DFT results

Within r2SCAN+rVV10, HAsO3 in P-1 is found to have a density ρ of 3.85 g/cc, an energy above the convex hull of competing phases of 32 meV atom⁻¹ and a cohesive energy (E_coh) of 3.98 eV/atom.

Within r2SCAN+rVV10, Cd2Zn2TeS3 in C2 is found to have a density ρ of 5.00 g/cc, an energy above the convex hull of competing phases of 55 meV atom⁻¹ and a cohesive energy (E_coh) of 2.98 eV/atom.

Within r2SCAN+rVV10, TeS2 in R-3m is found to have a V/N of 24.9 Å³ per atom.

Within r²SCAN, Mn2V3O8 in P6_3mc is found to have a density ρ of 4.72 g/cc, an energy above the convex hull of competing phases of 31 meV atom⁻¹ and a cohesive energy (E_coh) of 5.76 eV/atom.

Mg2MnF6 in P-31m was studied in r2SCAN+U, where its calculated E_g^dir equals 5.05 eV.

CaAl2O4 in P21/m was studied in diffusion Monte Carlo on cohesion (with LDA's fixed nodes), where its DMC cohesive energy equals 6.22 eV/atom.

MgRh2P in Pnma was studied in r²SCAN, where its shear modulus μ equals 57 GPa and its E equals 154 GPa.

Within r²SCAN, wurtzite CdTe in P63mc is found to have a ΔE_f of -0.57 eV/atom. Experiment gives CdTe (F-43m) a formation enthalpy of -0.4792 eV/atom.

Within HSE, SrInI3 in Cmcm is found to have a calculated band gap E_g of 3.49 eV.

AgMgGaSe3 in Cc was studied in r²SCAN, where its ΔE_f equals -0.83 eV/atom.

SnTe in Cmcm was studied in r2SCAN+rVV10, where its compression modulus equals 30 GPa. In experiments on SnTe (cubic, Fm-3m), the bulk modulus is 43.3 GPa (single crystal, 250 K, from single-crystal elastic constants).

The (100) surface of Sc2BeSi in P2_1/m was studied in r²SCAN, where its work function φ equals 3.13 eV.

Within r²SCAN, Ti3V2Ge3 in P6_3/mcm is found to have a maximum local magnetic moment of 1.10 Bohr magnetons, a volume magnetization μ_0M of 0.00 T, an abs(P(E_F)) of 0.00 % and an energy gain of the FM state over the most stable alternative spin configuration of -52 meV per magnetic atom.

The (010) surface of CrMnSi2 in P2_1 was studied in r²SCAN, where its surface energy γ equals 1.96 J/m^2.

The (3-1-21) surface of Sc4Ir3 in R-3 was studied in r²SCAN, where its work function φ equals 3.06 eV.

(H3O)I in R3m was studied in r2SCAN+rVV10, where its compression modulus equals 10 GPa.

MgBeTe2 in I-42d was studied in r2SCAN+rVV10, where its V/N equals 27.4 Å³ per atom.

Within the RPA on the spins' coupling (on r2SCAN+U's orbitals), NiH6C4O6 in P21/c is found to have a RPA energy gain of ferromagnetic over antiparallel alignment of -8 meV per magnetic atom.

Within r2SCAN+rVV10, the (001) surface of MnAl2Te4 in I-42m is found to have a surface energy γ of 0.45 J/m^2.

Ce2Ni5Ga5 in Pmmm was studied in r²SCAN (remark: the magnetic order is undecided), where its maximum local magnetic moment equals 0.57 Bohr magnetons, its volume magnetization μ_0M equals 0.00 T, its abs(P(E_F)) equals 2 % and its energy gain of the FM state over the most stable alternative spin configuration equals -3 meV per magnetic atom.

Within r²SCAN, the (110) surface of Ti6PdIn in Pm-3 is found to have a work function φ of 3.31 eV.

Within r²SCAN, zinc-blende CdSe in F-43m is found to have a V/N of 28.9 Å³ per atom. Experimentally, CdSe (P63mc) has a volume of 28.05 Å³/atom (diffraction).

Within r²SCAN, Ti2Sn in P6_3/mmc is found to have a shear modulus μ of 67 GPa and an E of 170 GPa.

SrCa3Hf4O12 in Pm was studied in HSE, where its calculated E_g^dir equals 6.07 eV and its calculated fundamental gap including spin–orbit effects equals 5.99 eV.